## Cs2Te3 (space group Immm), (100) surface, 4.4 Å film
hybrid DFT (HSE06) results
calculated E_gap: 1.8 eV

## gallium antimonide (space group Cmc21)
HISS results
calculated E_gap: 0.9 eV
experiment: GaSb (F-43m): band gap = 0.67 eV

## BaInP (space group P4/nmm), neutral vacancy on the In sublattice, 24-atom cell, from the pure elements
DFT-PBEsol results
defect formation energy: 1.6 eV

## Ti7Rh (space group Immm), (010) surface, 11.2 Å film
r²SCAN+D3(BJ)+SOC results
remark: doubtful: it includes the strain energy of another functional's geometry
surface energy: 2.4 J m-2

## MnFe3Co3 (space group R3m), (11-20) surface, 3.7 Å film
DFT (r2SCAN) results
average DOS within approximately ±0.2 eV of the Fermi level: 0.612 states/eV per atom
spin polarisation in the vicinity of the Fermi level: -66.96 %
maximum site-projected spin moment: 4.117 μB

## tantalum mononitride (space group P-62m), Cr at the Ta position (6-fold site), 11.1% Cr
HISS results
remark: doubtful: the cells may differ in a second way, such as a distortion that only some of them made, so their differences needn't come from the stated change
net μ_spin per cell: 2.071 μB
maximum site-projected spin moment: 2.412 μB

## TiTaW (space group P3m1), (11-20) surface, 4.5 Å film
DFT (r2SCAN) results
vacuum work function: 4.5 eV

## MnGa (space group R-3m)
PET-OMat-S (machine-learned potential) results
E_f: -0.1 eV atom⁻¹

## TiTaNi2AlSi3 (space group Pmm2)
DFT-PBEsol results
incompressibility: 171 GPa

## vanadium(V) oxide (space group P-1)
hybrid DFT (HSE06) results
remark: doubtful: it relaxed to a cell whose proportions differ from the given one's by over 8%
calculated E_gap: 3.6 eV
experiment: V2O5 (orthorhombic Pmmn): optical gap = 2.11 eV (powder, 300 K, UV-vis diffuse reflectance)

## IrNi5Zn4 (space group P4/mmm), (101) surface, 5.2 Å film
DFT (LDA) results
remark: doubtful: the cells may differ in a second way, such as a distortion that only some of them made, so their differences needn't come from the stated change
average DOS within approximately ±0.2 eV of the Fermi level: 0.920 states/eV per atom

## BaMgS2O8 (space group R-3)
DFT-PBEsol results
incompressibility: 55 GPa

## Ag4TeS5 (space group I4/m)
hybrid DFT (HSE06) results
average DOS within approximately ±0.4 eV of the Fermi level: 0.395 states/eV per atom

## BeZn3Te4 (space group I-42m), (100) surface, 11.9 Å film
DFT (r2SCAN) results
surface energy: 0.9 J m-2

## La3ZnIn2 (space group P-3m1), (10-10) surface, 9.4 Å film
DFT (r2SCAN) results
mean nearest-neighbour distance: 3.222 Å
separation of the film's two opposite outermost atomic planes: 7.554 Å
shortest interatomic distance: 3.162 Å

## Al2GeSe (space group I-42d), P substituting for Se, 1 in 10
SCAN+rVV10 results
remark: doubtful: it includes the strain energy of another functional's geometry
energy of substitution: 1.1 eV

## Zr3S2Te4 (space group R3)
rev-vdW-DF2 results
average DOS within approximately ±0.4 eV of the Fermi level: 0.305 states/eV per atom

## CoFe (space group P-6m2)
DFT (r2SCAN) results
unit cell dimension a: 2.469 Å
c: 4.309 Å

## BaScAuSe3 (space group Cmcm), Sr at the Ba position, 1 in 6
DD-RSH-CAM+SOC results
calculated maximum bandgap in the neighbourhood of the Fermi energy: 1.775 eV
calculated occupied-unoccupied gap: 1.775 eV

## KSnFBr2 (space group P21/m), two-dimensional structure, 1 layer
SCAN results
EA: 2.7 eV

## Sc2Zr6SO (space group Fm-3m)
DFT-PBEsol results
longitudinal acoustic velocity (polycrystalline average): 5.883 km/s
speed of sound (shear waves, polycrystal): 3.203 km/s
elastic-constant Debye temperature T_D: 389.6 K

## Sr2Ag2ZrS5 (space group C2/m), neutral vacancy on the Ag sublattice, 30-atom cell, from the pure elements
mBEEF results
defect formation energy: 0.7 eV

## CaIn2Ge2 (space group P-3m1)
DFT (r2SCAN) results
remark: doubtful: the k-mesh, or the interpolation on it, may be too coarse
average DOS within approximately ±0.4 eV of the Fermi level: 0.115 states/eV per atom

## alpha-cristobalite SiO2 (space group P41212), Fe substituting for Si, 12.5% Fe
DFT-PBEsol results
calculated maximum bandgap in the neighbourhood of the Fermi energy: 2.172 eV
calculated occupied-unoccupied gap: 0.901 eV
experiment: undoped SiO2 (amorphous, fused silica): band gap = 9.0 eV (298 K)